Computed values

cubic tantalum nitride in Pm-3m, no. 221 by hybrid DFT (HSE06) => volume per atom 12.5 Å³ per atom; vs experimental value: TaN (P6/mmm): volume = 11.31 Å³/atom (diffraction)
AlB2-type hafnium diboride by PET-OMat-S (machine-learned potential) => volume per atom 10.0 Å³ per atom; vs experimental value: volume = 9.90 Å³/atom (diffraction)
La4Hg3Zn in P4/mmm, at 8 GPa by WC => volume per atom 24.1 Å³ per atom
tetragonal Ba2Cu2CoO2S2 in I4/mmm, no. 139, at a pressure of 9 GPa by PET-OMat-S (machine-learned potential) (remark: doubtful: it relaxed to a cell whose proportions differ from the given one's by over 8%) => volume per atom 16.1 Å³ per atom